We ran r2SCAN meta-GGA on orthorhombic HfSnGeSiO$_8$ [Cmm2] (superlattice, 1/1 stacking) and found that its mass density is 7.005 g/cc, its mean NN distance is 1.862 angstrom, its unit-cell parameter a is 6.391 angstrom, its lattice parameter b is 6.513 angstrom, its cell length c is 5.989 angstrom and its mean bond length at the Sn site for 6-fold coordination is 2.053 angstrom.
We ran DFT-LDA on rhombohedral NbSTe [R3m] (remark: doubtful) and found that its DOS within ~0.4 eV of E$_F$ is 0.760 states/eV per atom.
We ran PBE+D3(BJ) on a free-standing 2D crystal of MoSeTe (bilayer, 0° twist, Te atop Se) and found that its unit-cell parameter a is 3.389 angstrom, its mean NN distance is 2.599 angstrom, its thickness excluding van der Waals radii is 10.79 angstrom and its spacing d between monolayer centers in the bilayer is 7.290 angstrom.
When a free-standing 2D crystal of indium sesquitelluride (bilayer, 180° twist, Te on top of Te) is calculated with PBEsol+D3, the WF is 5.34 eV.
We ran DFT (PBEsol) on 2H-zinc monoselenide and found that its volume per atom is 22.4 Å^3/atom. When it is measured, the volume is 22.39 Å³/atom (diffraction).
We ran HSE06@PBE on tetragonal Zr$_2$SnSiO$_8$ [I$\bar{4}$m2] and found that its computed band gap is 5.40 eV.
When tetragonal Cs$_2$CdPbBr$_6$ [P4/mmm] (superlattice, 2/2 stacking) is calculated with r2SCAN meta-GGA, the mass density is 4.636 g/cc, the mean NN distance is 3.060 angstrom, the unit-cell parameter a is 5.795 angstrom, the cell length c is 22.72 angstrom, the mean bond length at the Pb site for 6-fold coordination is 2.930 angstrom and the mean bond length at the Cd site for 6-fold coordination is 2.827 angstrom.
When tetragonal SnSi$_2$ [I4$_1$/amd] is calculated with GFN1-xTB (tight binding), the volume per atom is 25.0 Å^3/atom.
We ran DFT (PBEsol) on Ta4NbVN6 [P-6] (1 + 1 superlattice) and found that its DOS within ~0.4 eV of E$_F$ is 0.161 states/eV per atom.
We ran PET-OMAD-S+D3(BJ) (machine-learned potential) on monoclinic W$_4$S$_4$Se$_3$Te [Pm] and found that its enthalpy of formation is -0.72 eV atom⁻¹.
When Cd3STeSe [Pmm2] (1 + 1 superlattice) is calculated with DFT (PBEsol), the enthalpy of formation is -0.50 eV atom⁻¹.
We ran DFT (PBEsol) on orthorhombic Co$_2$NiPtSi$_4$ [Pmm2] (superlattice, 1/1 stacking) and found that its mean bond length at the Pt site for 6-fold coordination is 2.447 angstrom.